Computed values

Au3Ag2Cu2Al2 (P3m1) was studied in r2SCAN+D3(BJ), where its D(E) averaged from about 0.2 eV below to about 0.2 eV above EF equals 0.265 states/eV per atom.
Within rSCAN, CsKFe4As4 (Cmmm) is found to have a D(E) averaged from about 0.2 eV below to about 0.2 eV above EF of 0.678 states/eV per atom, a spin polarization near EF of 22.87 % and a max. atomic spin moment ms of 1.677 Bohr magnetons.
Within PBE, Mn6RuPtN2 (P4/mmm, tetragonal) ((110) biaxial strain, ε = -1%) (remark: doubtful) is found to have a D(E) averaged from about 0.2 eV below to about 0.2 eV above EF of 0.714 states/eV per atom, a spin polarization near EF of 12.51 %, a max. atomic spin moment ms of 3.180 Bohr magnetons, a ΔE vs. the undeformed cell of 2.240 meV atom⁻¹ and an average in-plane normal stress (+ tensile, − compressive) of -3.040 GPa.
Within MEAM (force field), MnFe2Co (P2/m) (+1% biaxial strain in the (001) plane) is found to have a V/N of 11.8 Å3/atom.
Within SevenNet-0 (machine-learned potential), KScTi2O6 (Amm2, orthorhombic) is found to have a frequency of the lowest Γ-point optical mode (negative values denote imaginary frequencies) of -94.88 cm^-1.
Within rigid-ion Morse (force field), MnGeO3 (manganese metagermanate) (R3c, rhombohedral) (P = 10 GPa) (remark: not the ground state; doubtful) is found to have a V/N of 9.5 Å3/atom. Experimentally, MnGeO3 (Pbca) at ambient pressure has a volume of 12.07 Å³/atom (diffraction).
Within HSEsol, AsGaAl2N4 (Pm, monoclinic) is found to have a calculated band gap Eg of 0.85 eV.
Cd6S2SeTe3 (Cm, monoclinic) ((001) biaxial strain, ε = +1%) was studied in PET-MAD-S 1.6 (machine-learned potential), where its ΔE vs. the undeformed cell equals 0.995 meV atom⁻¹ and its average in-plane normal stress (+ tensile, − compressive) equals 0.521 GPa.
Within HSE06@PBE, Ge3Si3N8 (R-3m) (-2.4% uniaxial strain along [0001]) is found to have a calculated minimum direct band gap of 3.962 eV.
Within PBEsol, TiTa (Cmmm, orthorhombic) (-1.5% [100] uniaxial strain) is found to have a V/N of 17.0 Å3/atom.
SrCaHf2O6 (I-42m, tetragonal) ((001) biaxial strain, ε = -3.6%) was studied in LDA, where its V/N equals 12.1 Å3/atom.
A nanosheet of MgCl2 (magnesium chloride) was studied in PBEsol, where its average in-plane Young's modulus of the sheet equals 38.29 N/m.
Ba2ZnAsBi (Ima2, orthorhombic) was studied in MACE-MPA-0 (machine-learned potential), where its V/N equals 35.0 Å3/atom.
Within PBEsol, PbZrO3 (lead zirconate) (Amm2, orthorhombic) (remark: doubtful: it includes the strain energy of another functional's geometry) is found to have an energy difference ΔE with respect to the Pm-3m phase of -45.88 meV atom⁻¹.
Within PBE+D3(BJ), HgTe (F-43m) (+2.4% uniaxial strain along [001]) (remark: without LO-TO splitting) is found to have a highest Γ-point phonon frequency of 111 cm^-1. Experiment gives HgTe (zinc blende, F-43m) a highest zone-centre phonon of 116 cm⁻¹ (film, 1.5 K, resonant Raman scattering).
Within PBE+D3(BJ), ZnCl2 (zinc chloride) (R-3m, rhombohedral) (P = 0.5 GPa) is found to have a calculated minimum direct band gap of 4.335 eV.